Calculated properties

Within HSEsol, a (110) slab of HfS (I4₁md, no. 109) (11.9 Å thin film) (remark: doubtful: it includes the strain energy of another functional's geometry) is found to have a surface energy σ of 1.98 J m⁻².
Within BEEF-vdW, Zn₈PdZr₃ (Cm, no. 8) is found to have a near-Fermi-level density of states (DOS, window half-width ≈ 0.4 eV) of 0.617 states/eV per atom.
Within r²SCAN, the (100) surface of ScNiSn (Pnma) (9.9 Å film) is found to have a mean nearest-neighbor separation of 2.591 Å, a slab thickness between the outermost nuclei of 10.10 Å and a shortest nearest-neighbor distance of 2.489 Å.
Au₂Sb (P6₃/mmc, no. 194) was studied in HSE12s, where its near-Fermi-level density of states (DOS, window half-width ≈ 0.2 eV) equals 0.275 states/eV per atom.
Within HSE06, the (100) surface of MgZr3N4 (I4/mmm) (11.3 Å film) is found to have a near-Fermi-level density of states (DOS, window half-width ≈ 0.2 eV) of 0.222 states/eV per atom.
Within PBEsol, substitutional iodine on the selenium site (I_Se) (next to 2 Mn) in MnGdCsSe₃ (Cmcm, no. 63) (1 of 18 replaced) (remark: not the ground state) is found to have an energy of substitution of 0.75 eV.
Within r²SCAN, Sr4Se3Te (Pmmm) is found to have a hole eff. mass (directional harmonic avg.) of 0.460 m₀, an isotropic shear modulus μ (Hill approximation) of 27.58 GPa, a Young's modulus E in the Hill approximation of 67.80 GPa, a ν_VRH of 0.229, a longitudinal acoustic velocity (polycrystalline average) of 4.158 km s⁻¹ and a polycrystalline shear wave velocity of 2.465 km s⁻¹.
Within r2SCAN+D3(BJ)-ATM, a 2D slab of AlPSiS (P3m1, no. 156) (thickness of 3 layers) (remark: doubtful: the gap is so narrow that the bands may be inverted) is found to have an electron band mass of 0.67 m₀.
Within r²SCAN, a 2D slab of CrNbS₅ (P2₁/m, no. 11) (thickness of 2 layers) is found to have a theoretical band gap of 0.00 eV.
Within MS-B86bl, substitutional indium on the cadmium site (In_Cd) (site 3 of 3) in CdI₂ (P3̄m1, no. 164) (1 of 12 replaced) (remark: doubtful: it includes the strain energy of another functional's geometry) is found to have an energy of substitution of 0.69 eV.
Substitutional sulfur on the bromine site (S_Br) in HPbSeBr (C2/m, no. 12) (1 of 6 replaced) was studied in GAM, where its theoretical widest band gap in the vicinity of the Fermi level equals 1.687 eV and its theoretical occupied-unoccupied gap equals 0.000 eV.
ordered Hg₀.₇₅Cd₀.₂₅Se₀.₁₂₅S₀.₃₇₅Te₀.₅ (Pm, no. 6) was studied in Stillinger-Weber (force field), where its incompressibility equals 48 GPa.
Within PBEsol, Mn₃Ca₂O₈ (C2/m, no. 12) (remark: not the ground state) is found to have a maximum spin magnetic moment on a single atom of 2.557 μB. In the lab, Mn3Ca2O8 (C2/m) shows an ordered moment of 2.5 μB (for Mn, 4 K, neutron powder diffraction).
Within HSE06, a (001) film of NiAu (about 14 Å thick) is found to have a total magnetic moment per atom of 0.38 μB/atom.
A (110) slab of Au₄YLa (P4/mmm, no. 123) (10.6 Å thin film) was studied in mTASK, where its electron work function equals 2.46 eV.
Substitutional iron on the germanium site (Fe_Ge) in β-Ge₃N₄ (1 of 18 replaced) was studied in r²SCAN, where its energy of substitution equals 2.04 eV.
MgGeP2 (P-4m2) was studied in r²SCAN, where its cell parameter a equals 3.846 Å and its cell parameter along the c axis equals 5.920 Å.
Pb substituting for Sn in LaAg4Sn (F-43m) (12.5% Pb) was studied in PBEsol, where its near-Fermi-level density of states (DOS, window half-width ≈ 0.4 eV) equals 0.490 states/eV per atom.
A (112̄0) slab of Ga₄CoRu₂Sc (R3̄m, no. 166) (10.6 Å thin film) was studied in r²SCAN, where its mean nearest-neighbor separation equals 2.518 Å, its slab thickness between the outermost nuclei equals 9.162 Å and its shortest nearest-neighbor distance equals 2.447 Å.
Within r²SCAN, Zn₂BeSe₂Te (P3m1, no. 156) is found to have an atomic volume of 22.7 Å3/atom.
A (112̄0) slab of ZnLaSi (P6₃/mmc, no. 194) (6.3 Å thin film) was studied in PBEsol, where its surface energy σ equals 1.41 J m⁻².
Ag substituting for W in WP2 (C2/m) (1 in 12) was studied in r²SCAN, where its energy of substitution equals 3.46 eV.
Within r²SCAN, a (001) slab of FeGeO₃ clinopyroxene (10.0 Å thin film) is found to have an electron affinity (EA) of 4.48 eV.
Within r2SCAN+rVV10, the (100) surface of HfRuNiSi2 (I-4m2) (3.8 Å film) (remark: doubtful: it includes the strain energy of another functional's geometry) is found to have a surface energy σ of 2.37 J m⁻².